Simulation summary

| formula | symmetry | case | theory | remark | result | measured |
|---|---|---|---|---|---|---|
| SrNi2Ga2 | Fddd | - | r2SCAN | - | density 6.135 g/cm³; mean distance to the nearest neighbour 2.522 Å; lattice constant a 5.777 Å; lattice constant b 10.39 Å; lattice constant c 12.42 Å; shortest distance from Ni to another atom 2.352 Å | - |
| Cu$_{2}$HgTiS$_{4}$ | I$\bar{4}$2m | - | WC | - | volume 20 Å³ per atom | - |
| Ta$_{4}$ZnSnC$_{2}$ | P$\bar{6}$m2 | - | PET-OMAD-S (machine-learned potential) | - | elastic constant C44 84.12 GPa; Poisson's ratio (Hill average) 0.313; longitudinal speed of sound in a polycrystal 4.550 km/s; transverse speed of sound in a polycrystal 2.375 km/s; elastic Debye temperature 323.4 K | - |
| Fe$_{5}$Al$_{3}$ | Cmmm | uniaxial [001] strain of -0.75% | PBEsol | - | volume 11 Å³ per atom | - |
| Ir$_{4}$Sb$_{4}$TeS$_{3}$ | R3 | keeping the Ir$_{4}$Bi$_{4}$TeS$_{3}$ lattice | r2SCAN | - | mean electron effective mass 0.65 electron masses | - |
| Zn$_{3}$TlInSe$_{6}$ | R3 | - | PBEsol | - | volume 25 Å³ per atom | - |
| W$_{2}$S$_{3}$Se | R3m | (0001)-plane biaxial strain: -1.2% | PET-MAD-S 1.6+D3(BJ) (machine-learned potential) | - | energy relative to the unstrained cell 5.058 meV/atom; mean in-plane stress, positive in tension -3.679 GPa | - |
| Ga$_{2}$SeS | P2/m | uniaxial [010] strain of -0.5% | PBE0 | - | theoretical band gap 2.7 eV | - |
| Fe3Ir8 | C2/m | - | PBEsol | - | lattice constant a 8.401 Å; lattice constant b 3.755 Å; lattice constant c 9.607 Å; density 19.36 g/cm³; mean distance to the nearest neighbour 2.639 Å; β of the conventional cell 105.2 ° | - |
| ScIrSi$_{3}$ | I4mm | - | PBEsol | - | theoretical band gap 0.0 eV | - |
| Au2AgCu2Zn2 | C2/m | - | PET-OMat-S (machine-learned potential) | - | formation energy -0.1 eV per atom | - |
| F | I4/m | under 4 GPa pressure | r2SCAN+D3(BJ) | - | mean electron effective mass 2.42 electron masses | - |
| Hf5Ni3 | P4/mmm | - | PBEsol | - | formation energy -0.3 eV per atom | - |
| SrPt$_{2}$GaAl | I$\bar{4}$m2 | - | r2SCAN | - | lattice constant a 4.230 Å; lattice constant c 11.14 Å; density 9.573 g/cm³; mean distance to the nearest neighbour 2.686 Å | - |
| Mn$_{3}$Fe$_{2}$Co$_{3}$ | Pmm2 | - | HSE06 | doubtful: it includes the strain energy of another functional's geometry | formation energy 0.7 eV per atom | - |
| Zr$_{5}$Ni$_{4}$Al | P4/m | - | AM05 | - | theoretical band gap 0.0 eV | - |
| MgGa$_{3}$ | Pm$\bar{3}$m | - | HSE06 | - | volume 18 Å³ per atom | - |
| BaPbSn2O6 | Pmm2 | -4.5% biaxial strain in the (010) plane | r2SCAN | - | mean in-plane stress, positive in tension -18.38 GPa | - |
| ThCr2Si2-type BaRh$_{2}$As$_{2}$ | - | uniaxial [001] strain of +1% | r2SCAN | - | volume 22 Å³ per atom | - |
| Sr$_{2}$PbSnO | P4/mmm | - | PBEsol | - | volume 26 Å³ per atom | - |
| BeMg$_{3}$S$_{2}$Se$_{2}$ | R3m | - | PET-OMAD-S (machine-learned potential) | - | bulk modulus 56 GPa | - |
| FeMnPt$_{3}$Ni | P4mm | under 2 GPa pressure | PBEsol+DMFT | not the ground state | largest lasting moment of a d shell in the paramagnet 3.877 μB; largest instantaneous moment of a d shell 3.991 μB | - |
| InGa4As3P2 | R3m | - | LDA | doubtful: it includes the strain energy of another functional's geometry | formation energy -0.3 eV per atom | - |
| anti-CdI2-type Ti$_{2}$O | - | uniaxial [1$\bar{1}$00] strain of -3% | MS0 | - | volume 12 Å³ per atom | - |
| Ba2YNbO6 | Fm-3m | -0.5% uniaxial strain along [111] | PBEsol | doubtful | hole mass (harmonic mean over directions) 1.393 m_e | - |
| SrNiO3 | P63mc | -2.25% biaxial strain in the (11-20) plane | PBEsol | doubtful | hole mass (harmonic mean over directions) 3.637 m_e | - |
| KHSeO$_{3}$ | P$\bar{1}$ | - | MACE-MPA-0 (machine-learned potential) | - | volume 16 Å³ per atom | - |
| NaRhSe$_{2}$ | R$\bar{3}$m | - | RPA@r2SCAN | - | formation energy -0.8 eV per atom | - |
| NbMnAl | P6$_{3}$/mmc | ferromagnetic | HSE06 | - | theoretical band gap 0.0 eV | - |
| BaAg$_{2}$SiSe$_{2}$Te$_{2}$ | Fmm2 | - | HSE06 | - | theoretical band gap 1.3 eV | - |
| Mn3Sn | Fm-3m | - | r2SCAN | not the ground state | volume 16 Å³ per atom | Mn3Sn (P63/mmc): volume = 15.77 Å³/atom (diffraction) |
| Sc3Ga3WO12 | R3 | on the lattice of Sc3In3WO12 | GW (G0W0 from r2SCAN) | - | theoretical band gap 4.9 eV | - |